Simulation summary

crystal & symmetry & case & method & remark & result & experiment \\
\hline
Zn3STe2 & C222, no. 21 & - & r²SCAN & - & cell length a 4.226 Å; b-axis lattice constant 7.016 Å; c-axis length 9.341 Å & - \\
NbWRh2Ni4 & Cmmm, no. 65 & - & LDA (VWN) & - & density of states N(E) averaged over approximately EF ± 0.4 eV 0.933 states/eV per atom & - \\
Mg2SeI2 & P-3m1, no. 164 & free-standing 2D crystal, N = 2 layers & HSE06+D3 & - & mean NN distance 2.816 Å; height difference Δz between the highest and lowest atoms 16.81 Å; average layer spacing d_avg 10.31 Å & - \\
MgAuZn2(100) & I-4m2, no. 119 & 8.1 Å slab & r²SCAN & - & E_surf 1.00 J/m2 & - \\
PdNiCuIn2 & P3m1, no. 156 & neutral copper-on-palladium antisite (CuPd) (next to 3 Cu, 5 In and 3 Ni), cell size N_atoms = 30 & HSE & - & density of states N(E) averaged over approximately EF ± 0.4 eV 0.363 states/eV per atom & - \\
Pb5Se3Te2 & Immm & (010) surface, 9.4 Å film & HSE & - & electron affinity χ 3.64 eV & - \\
CaPtAs(110) & Pmc2_1, no. 26 & 3.9 Å slab & r²SCAN & - & theoretical bandgap 0.57 eV & bulk CaPtAs (I41md): band gap 0 eV (a metal, no gap) \\
Ge4Bi3InTe10 & Pm & neutral Ge vacancy (site 3 of 4), 36-atom cell & r2SCAN+rVV10 & doubtful: the average over energy may be far from the value at the Fermi level itself, and can even change the other way & density of states N(E) averaged over approximately EF ± 0.4 eV 0.272 states/eV per atom & - \\